TiMoSi2C4 [#156] | mBEEF | V/N 11.6 Å³/atom
ordered Mg0.5Zn0.5O [#156], uniaxial strain ∥ [11-20]: +3% | DFT (PBEsol) | V/N 11.9 Å³/atom
cubic Hf3N4, uniaxial strain ∥ [111]: -2.4% | DFT (PBEsol) | V/N 10.4 Å³/atom; vs expt.: unstrained Hf3N4 (I-43d): volume 10.75 Å³/atom (diffraction)
C23H11F5O2S2 [P-1], at 0.5 GPa | rVV10 | V/N 10.2 Å³/atom; vs expt.: C23H11F5O2S2 (P-1) at ambient pressure: volume 11.21 Å³/atom (293 K, diffraction)